When LiMo2O12Y5 (Cm) is calculated with r2SCAN+U, the bulk modulus B is 163 GPa. When MgZr3N (Pm-3m) is calculated with revTPSS, the crystal density is 5.66 g cm⁻³ and the DOS at the Fermi level is 0.46 per eV per atom. When the (20-21) face of BaPd3Zn2 (P6/mmm) is calculated with r²SCAN, the work function φ is 3.24 eV. We ran r²SCAN on BIr6Ti2 (Fm-3m) and found that its ΔHf is -0.76 eV/atom. We ran r2SCAN+rVV10 on Ti3AlB4 (P-6m2) and found that its net magnetic moment μ is 0.00 μB per atom. In experiments on Li2VSiO5 (P4/nmm), the volume is 9.98 Å³/atom (293 K, diffraction). When natisite-type lithium vanadyl silicate is calculated with HSE, the volume per atom is 9.9 Å³ per atom. When Cu on In's site in β-InSe (P63/mmc) is calculated with r2SCAN+rVV10, against HSE06's band edges, the acceptor CTL w.r.t. VBM is 0.54 eV, the ionisation energy of the defect's deepest level with respect to the closer band edge is 0.54 eV, the photon energy ħω_max at the maximum of the defect emission band is 0.35 eV and the defect capture barrier Eb (classical) is 0.10 eV. We ran r2SCAN+rVV10 on C2ILaO6 (C2/c) and found that its shear modulus is 25 GPa. We ran r²SCAN on HfMnSb2 (P-3m1) and found that its lowest formation energy of an AB + BA antisite defect pair is 0.76 eV. When the (010) surface of Gd2ZnTiO6 (P21/c) is calculated with r2SCAN+U+rVV10, the semi-local DFT electron affinity (EA) is 2.95 eV and the depth of the valence band maximum below the vacuum level in semilocal DFT is 6.51 eV. When Rh5Ti (P4/mmm) is calculated with r²SCAN, the shear modulus is 145 GPa and the E-modulus is 368 GPa. We ran r²SCAN on Al2S8Zn5 (I-4m2) and found that its shear modulus is 34 GPa and its E-modulus is 87 GPa. When Ti2VC3 (P-3m1) is calculated with r²SCAN, the volume per atom is 9.7 Å³ per atom. When Bi2Pb3Se4Te2 (R-3m) is calculated with HSE (remark: without spin-orbit coupling), the calculated band-gap energy is 0.74 eV. We ran r²SCAN on GeNiZr (Pnma) and found that its ΔHf is -0.82 eV/atom. We ran r²SCAN on BaO4Yb2 (Pnma) and found that its shear modulus is 66 GPa and its E-modulus is 170 GPa.